[HSE] metamunirite (NaVO3): computed Eg = 4.69 eV; vs measured: NaVO3 (C2/c): band gap 3.1 eV (powder, 295 K, diffuse reflectance)
[HSE] TlReO4 in I41/amd: computed Eg = 4.31 eV
[GGA-PBE] Y5Mg3 in Im-3m: computed Eg = 0.00 eV
[r²SCAN+rVV10] Rb2LiTaO4 in P2/c: computed Eg = 4.30 eV
[r²SCAN] SbAsO4 in P21/c: computed Eg = 3.68 eV
[DD-r²SCANH with spin-orbit coupling] Ta3SI7 in Cm: computed Eg = 1.41 eV
[HSE] K2S2O5 in P21/m: computed Eg = 4.75 eV
[r²SCAN0] Ba2SrCl6 in Immm: computed Eg = 7.75 eV
[DD-r²SCANH with spin-orbit coupling] double perovskite Ca2MgTeO6: computed Eg = 6.78 eV
[r²SCAN] FeNi4 in P63/mmc: computed Eg = 0.00 eV
[r²SCAN] LiHgZr2Te4 in P-3m1: computed Eg = 0.00 eV
[r²SCAN+U] V(P2)(PO4) in P4/n: computed Eg = 1.92 eV
[HSE] BaS2O7 in P1: computed Eg = 7.24 eV
[HSE] KSnBi in P63mc: computed Eg = 0.15 eV
[HSE] CaCd2As2 in P-3m1: computed Eg = 0.95 eV
[r²SCAN] BiGaF6 in R-3: computed Eg = 5.62 eV